First-principles data

KNa3Ga6 [I4mm], +1.5% biaxial strain in the (001) plane / LDA / lattice constant a 5.952 Å / lattice constant c 13.23 Å / density 3.729 g/cm³ / mean distance to the nearest neighbour 2.745 Å / shortest distance from Ga to its first shell of neighbours 2.421 Å / longest distance from Ga to its first shell of neighbours 3.273 Å
MnPS3 [No. 12], +0.5% (001) biaxial strain / vdW-DF / largest spin moment on one atom 4.379 μB [lab value: unstrained MnPS3 (C2/m): ordered moment = 4.43 μB (for Mn, by neutron diffraction)]
Hf2Se5TeZr [No. 8], +3% (100) biaxial strain / optB88-vdW / energy relative to the unstrained cell 8.584 meV/atom / mean in-plane stress, positive in tension 1.655 GPa
PdNi [Pm-3m] / rSCAN (remark: doubtful: it includes the strain energy of another functional's geometry) / energy relative to the C2/m structure 39.77 meV/atom